Y2Ge2O7 in C2/m by HSE06+BSE => index of refraction n at a wavelength of 589 nm accounting for electron-hole attraction 1.916; vs lab value: Y2Ge2O7 (P41212): refractive index 1.84
Zn2SiO4 in I-42m by HSE06+BSE => index of refraction n at a wavelength of 589 nm accounting for electron-hole attraction 1.810; vs lab value: Zn2SiO4 (willemite, R-3): refractive index 1.691 (at 589 nm)
strontium scandium oxide (SrSc2O4) in Ama2, +1% biaxial strain in the (010) plane, other dimensions held by HSE06+BSE => index of refraction n at a wavelength of 589 nm accounting for electron-hole attraction 1.943
AcScTeO6 in P312, +2% uniaxial strain along [0001], other dimensions held by HSE06+BSE => index of refraction n at a wavelength of 589 nm accounting for electron-hole attraction 2.010
ordered Ba0.5Ca0.5FBr in P4mm by HSE06+BSE => index of refraction n at a wavelength of 589 nm accounting for electron-hole attraction 1.975
barium zirconium lead oxide (Ba2ZrPbO6) in Fm-3m, -0.5% uniaxial strain along [111] by HSE06+BSE => index of refraction n at a wavelength of 589 nm accounting for electron-hole attraction 2.224
ordered MgSn0.5Si0.5N2 in I-42m, at 4 GPa by HSE06+BSE => index of refraction n at a wavelength of 589 nm accounting for electron-hole attraction 2.327
zinc-blende BP, -3.6% biaxial strain in the (111) plane by G0W0+BSE => index of refraction n at a wavelength of 589 nm accounting for electron-hole attraction 3.211; vs lab value: unstrained BP (F-43m): refractive index 3.32 (at 488 nm, 298 K, Brewster angle)
ordered In0.5Ga0.5AlO3 in R-3, -1% uniaxial strain along [0001] by HSE06+BSE => index of refraction n at a wavelength of 589 nm accounting for electron-hole attraction 1.949
Si2N2O in Cmc21, -1.5% biaxial strain in the (010) plane by HSE06+BSE => index of refraction n at a wavelength of 589 nm accounting for electron-hole attraction 1.898; vs lab value: unstrained Si2N2O (Cmc21): refractive index 1.855 (at 589 nm, middle principal value)
Be3ZnS2Se2 in R3m, -1.5% biaxial strain in the (0001) plane by HSE06+BSE => index of refraction n at a wavelength of 589 nm accounting for electron-hole attraction 2.474
strontium scandium oxide (Sr2Sc2O5) in C2/m, at 2.5 GPa by G0W0+BSE => index of refraction n at a wavelength of 589 nm accounting for electron-hole attraction 2.062
TlBiF4 in P4/mmm by HSE06+BSE => index of refraction n at a wavelength of 589 nm accounting for electron-hole attraction 2.078
orthorhombic YAlO3, +2.4% uniaxial strain along [100] by HSE06+BSE => index of refraction n at a wavelength of 589 nm accounting for electron-hole attraction 2.028; vs lab value: unstrained YAlO3 (Pnma): refractive index 1.95
chalcopyrite BeGeN2, +1.6% biaxial strain in the (100) plane by HSE06+BSE => index of refraction n at a wavelength of 589 nm accounting for electron-hole attraction 2.348
rock-salt GaN in Fm-3m, +2% uniaxial strain along [001] by HSE06+BSE => index of refraction n at a wavelength of 589 nm accounting for electron-hole attraction 2.843; vs lab value: unstrained GaN (hexagonal, P63mc): refractive index 2.33 (at 1240 nm, at 1 eV)